Computed values

crystal, symmetry, system, measured, functional, atomic volume [Å^3/atom]
1T-SiTe2, "P-3m1, No. 164", (0001) in-plane biaxial strain of +1.2%, -, r2SCAN+rVV10, 28.4
LaRbS2, "R3m, No. 160", -, "LaRbS2 (R-3m): volume 30.54 Å³/atom (293 K, diffraction)", vdW-DF-C09, 30.0
Au5Pt, "Cmmm, No. 65", (100) in-plane biaxial strain of -2.4%, -, DFT (r2SCAN), 16.9
PtCuMoTa, "Pmmm, No. 47", -, -, DFT (PBEsol), 14.7
RuMoV2, "P4/mmm, No. 123", -, -, PET-OMAD-S (machine-learned potential), 13.5
Ag2PtPd3S6, "P-3m1, No. 164", under an applied pressure of 8 GPa, -, DFT (PBEsol), 16.3
SiC, "I212121, No. 24", (001) in-plane biaxial strain of +0.5%, "unstrained SiC (24-layer polytype, R3m): volume 10.37 Å³/atom (diffraction)", DFT (PBEsol), 10.9
Mo3VTi4C4, "R3m, No. 160", -, -, DFT (PBEsol), 12.2
Bi2Se3, "P21/m, No. 11", (100) in-plane biaxial strain of -3%, unstrained Bi2Se3 (R-3m): volume 28.38 Å³/atom (diffraction), r2SCANh+SOC, 31.5
GaAg3Ba, "I4mm, No. 107", -, -, r2SCAN-L, 24.5
RuB, P-6m2, +1.2% biaxial strain in the (11-20) plane, -, rev-vdW-DF2, 10.4
AgYSe2, "C2/m, No. 12", (010) in-plane biaxial strain of +0.5%, -, DFT (LDA), 24.4